First-principles data

## monoclinic Mg3HgS3Se (Pm)
PBE results
volume: 25.0 Å³ per atom

## triclinic Ge4SSe3 (P-1)
LDA results
remark: doubtful: it includes the strain energy of another functional's geometry
energy relative to the Pm order: -0.402 meV/atom

## tetragonal elemental iron (Fe) (I4/mmm)
r2SCAN results
density of states within about 0.4 eV of the Fermi level: 1.138 states/eV per atom
largest spin moment on one atom: 2.282 μB
observed: Fe (γ, Fm-3m): ordered moment = 0.7 μB (for Fe, neutron diffraction)

## GaScN2 (P-6m2)
MACE-MPA-0 (machine-learned potential) results
volume: 12.4 Å³ per atom

## monoclinic Sc5Al2As7 (C2/m)
SevenNet-l3i5 (machine-learned potential) results
bulk modulus: 82 GPa

## AlBN2, sheet
PBEsol results
calculated smallest direct gap: 3.355 eV

## rhombohedral dibismuth tritelluride (Bi2Te3) (R-3m), (0001) plane strained biaxially by -1%
PBE+D3(BJ) results
volume: 33.3 Å³ per atom
observed: unstrained Bi2Te3 (R-3m): volume = 33.95 Å³/atom (diffraction)

## iron triantimonide skutterudite
PBEsol results
net magnetic moment: 0.24 μB per atom

## tetragonal La2VAlO6 (P4/mmm)
SevenNet-0 (machine-learned potential) results
volume: 11.8 Å³ per atom

## half-Heusler yttrium palladium bismuthide (F-43m)
PET-MAD-S 1.6 (machine-learned potential) results
longitudinal speed of sound in a polycrystal: 3.859 km/s
transverse speed of sound in a polycrystal: 2.028 km/s
elastic Debye temperature: 231.3 K

## tetragonal Cu2InGaSe4 (I-4), (100) plane strained biaxially by -1.5%
CHGNet 0.3.0 (machine-learned potential) results
energy relative to the unstrained cell: 0.938 meV/atom
mean in-plane stress, positive in tension: -0.426 GPa

## rhombohedral zinc germanium dinitride (ZnGeN2) (R3m)
PBE results
shear modulus (Hill average): 74.31 GPa
Young's modulus (Hill average): 190.3 GPa
elastic constant C11: 260.7 GPa
elastic constant C12: 106.0 GPa
elastic constant C13: 69.53 GPa
elastic constant C33: 289.8 GPa